Compound & Symmetry & System & experimental value & Functional & Remark & Result \\
\hline
half-Heusler ErNiSb & F-43m & - & - & DFT-PBEsol & - & electronic DOS in a window of about ±0.2 eV centered on the Fermi energy 2.609 states/eV per atom; mean Fermi speed 0.533 10⁵ m/s; spin polarization around the Fermi energy -92.55 %; maximum local spin moment 2.658 μB \\
InAl3N2P2 & P3m1 & - & - & rSCAN & - & electronic DOS in a window of about ±0.2 eV centered on the Fermi energy 0.076 states/eV per atom \\
CuTiNS & R-3m & pressurized to 4 GPa & - & DFT (LDA) & - & electronic DOS in a window of about ±0.2 eV centered on the Fermi energy 0.142 states/eV per atom \\
Pt$_5$Zn & P4/mmm & - & - & HSEsol & - & electronic DOS in a window of about ±0.2 eV centered on the Fermi energy 0.820 states/eV per atom; C11 400.9 GPa; C12 150.1 GPa; C13 249.2 GPa; C33 299.7 GPa; C44 82.84 GPa \\
Fe$_6$GaGe & P4/mmm & -1.5% equibiaxial strain in (001) & - & rSCAN & - & electronic DOS in a window of about ±0.2 eV centered on the Fermi energy 0.428 states/eV per atom; spin polarization around the Fermi energy 11.22 %; maximum local spin moment 2.617 μB; strain-induced change in total energy 2.725 meV atom⁻¹; half-trace of the in-plane stress tensor (compression negative) -2.723 GPa \\
Ag$_3$Sn$_2$Sb & P4/mmm & fixed Cu$_3$Sn$_2$Sb cell & - & rSCAN & doubtful & electronic DOS in a window of about ±0.2 eV centered on the Fermi energy 0.340 states/eV per atom \\
trimanganese dinitride & I4/mmm & +2% equibiaxial strain in (001) & unstrained Mn3N2 (I4/mmm): ordered moment = 3.4 μB (for Mn, 11 K, neutron powder diffraction) & DFT (LDA) & not the ground state & electronic DOS in a window of about ±0.2 eV centered on the Fermi energy 0.854 states/eV per atom; spin polarization around the Fermi energy -6.36 %; maximum local spin moment 2.498 μB; magnetocrystalline anisotropy K per atom (K > 0 for an easy axis) -0.195 meV atom⁻¹; uniaxial magnetocrystalline anisotropy constant K$_u$ (positive for easy axis) -3.284 MJ/m³; orbital magnetic moment of the most magnetic element 0.008 μB \\
RuPd$_3$Ge$_2$Si$_2$ & P4mm & +1.5% biaxial strain parallel to (001), zero out-of-plane strain & - & MS0 & - & electronic DOS in a window of about ±0.2 eV centered on the Fermi energy 0.195 states/eV per atom; spin polarization around the Fermi energy 13.36 %; maximum local spin moment 0.580 μB \\